DFT results

HgCd₃BeTe₅ in P1 by DFT (PBEsol) => formation energy per atom -0.32 eV/atom
AlInS₃ in R3c, under uniaxial strain of -1.5% in the [0001] direction by hybrid DFT (HSE06) => computed min. direct gap 2.797 eV
Pt₂Co₅Mn in I4/mmm by DFT (r2SCAN) => average volume per atom 12.6 Å3/atom
Ga₅In₂P₇ in R3m by DFT (r2SCAN) => computed min. direct gap 1.386 eV
Ga₆As₅Sb in P3m1 by DFT (r2SCAN) => formation energy per atom -0.38 eV/atom
SnZrHf in P4/nmm by MACE-MPA-0 (machine-learned potential) => C44 34.09 GPa, VRH Poisson's ratio 0.352
ZnPd₂Y in Fm-3m by DFT (r2SCAN) => density of states within about 0.2 eV of the Fermi energy 0.514 states/eV per atom, Fermi-surface average of vF 7.218 10⁵ m/s, unscreened plasma energy averaged over polarisation directions 6.683 eV, direction-averaged ρλ 8.856 10⁻¹⁶ Ω m²
Ir₄YCa in F-43m by DFT (r2SCAN) => density of states within about 0.4 eV of the Fermi energy 0.743 states/eV per atom
Cu₃BaO₄ in Cmmm, +1% biaxial strain parallel to (010) by BEEF-vdW => density of states within about 0.2 eV of the Fermi energy 0.278 states/eV per atom, spin polarization near the Fermi level 11.00 %, maximum site-projected spin moment 0.332 μB, strain-induced change in total energy 1.163 meV per atom, mean in-plane stress (negative in compression) 1.373 GPa
PdFe₄Hf in F-43m by DFT-LDA => density of states within about 0.2 eV of the Fermi energy 1.126 states/eV per atom, spin polarization near the Fermi level -22.95 %, maximum site-projected spin moment 1.975 μB
chalcopyrite CdGeP2 in I-42d by DFT (r2SCAN) => D_calc 4.563 g/cm3, average distance from each atom to its closest neighbor 2.393 Å, a-axis length 5.761 Å, c 10.83 Å, average distance from Cd to its 4 nearest neighbors 2.566 Å; vs observed: density 4.618 g/cm³ (chalcopyrite, X-ray), a = 5.741, c = 10.775 Å
InLaSe₃ in Pnma by mBEEF => directional harmonic mean hole mass ⟨1/mh*⟩⁻¹ 0.483 mₑ
TiBaSe₃ in P4mm by SOGGA => average volume per atom 24.6 Å3/atom
ordered In₀.₆Ga₀.₄P₀.₄Sb₀.₆ in R3m, under uniaxial strain of -1% in the [0001] direction by DFT (PBEsol) (remark: without LO-TO splitting) => ω_max(Γ) 314 1/cm
ordered Al₀.₂₅Ga₀.₇₅Se in C2 by EV93 => ⟨ε∞⟩ 9.107, orientationally averaged refractive index in the long-wavelength limit 3.018
Ir₅Mn in Cmmm by PBEsol+DMFT => max. long-lived d moment (PM state) 2.189 μB, largest instantaneous d-shell magnetic moment 2.865 μB